beryllium telluride [P63mc, no. 186] (temperature: 300) was studied in Boltzmann equation in r²SCAN, where its mean lattice thermal conductivity in r2SCAN at 300 K equals 54.3 W/(m K), its lattice thermal conductivity in its worst direction at 300 K by the Boltzmann equation in r2SCAN equals 44.94 W/(m K), its ratio of the best direction's lattice thermal conductivity to the worst's at 300 K by the Boltzmann equation in r2SCAN equals 1.31, its mean width of the phonons, as a share of their frequency, at 300 K by the Boltzmann equation in r2SCAN equals 0.23 % and its share of the lattice thermal conductivity that is tunnelling between modes at 300 K by the Boltzmann equation in r2SCAN equals 0.13 %. Within r2SCAN meta-GGA, Cu2In3Sn [P-4m2, no. 115] is found to have an energy of formation of 0.0 eV per atom. LiLa2VO6 [P21/c] was studied in r2SCAN meta-GGA, where its density equals 6.13 g/cm³, its energy above competing phases equals 53 meV/atom and its cohesive energy equals 6.31 eV/atom. Within DD-r²SCANH with spin-orbit coupling, Cs3GaO3 [P21/c] is found to have a calculated band gap of 5.5 eV. Hf3ZrO8 [Pnnn, no. 48] was studied in r2SCAN meta-GGA, where its volume equals 11 Å³ per atom. Within r2SCAN meta-GGA, a (100)-oriented surface of La2TaNbO2N4 [P1, no. 1] (remark: may be polar) is found to have a surface energy of 1.4 J/m². Within Boltzmann equation in PET-MAD, on a structure that the potential relaxed and DFT didn't, Au2InGaTe4 [I222, no. 23] (temperature: 300) is found to have a mean lattice thermal conductivity at 300 K by the Boltzmann equation in a learned potential of 1.07 W/(m K), a lattice thermal conductivity in its best direction at 300 K by the Boltzmann equation in a learned potential of 1.60 W/(m K), a lattice thermal conductivity in its worst direction at 300 K by the Boltzmann equation in a learned potential of 0.31 W/(m K), a ratio of the best direction's lattice thermal conductivity to the worst's at 300 K by the Boltzmann equation in a learned potential of 5.19, a mean lattice thermal conductivity with one isotope of each element at 300 K by the Boltzmann equation in a learned potential of 1.08 W/(m K) and a mean width of the phonons, as a share of their frequency, at 300 K by the Boltzmann equation in a learned potential of 3.53 %. Within r²SCAN+rVV10, Cu5Sc3Se7 [P3, no. 143] is found to have a bulk modulus of 78 GPa. K2MgHgCdTe4 [I222, no. 23] was studied in r²SCAN+rVV10, where its net moment equals 0.0 μB per atom. Ba4Pt11In [R-3m, no. 166] was studied in r²SCAN, intrinsic part, bands filled at 300 K, where its spin Hall conductivity in r2SCAN equals 794 ħ/e S/cm and its spin Hall conductivity in r2SCAN with the spin along its own flow equals 1338 ħ/e S/cm. magnesium molybdate [F-43m, no. 216] was studied in r2SCAN meta-GGA, where its volume equals 26 Å³ per atom. Experiment gives MgMoO4 (C2/m) a volume of 13.23 Å³/atom (293 K, diffraction). Within r2SCAN meta-GGA, BaRe4Si4 [I4/m, no. 87] is found to have an energy of formation of -0.2 eV per atom.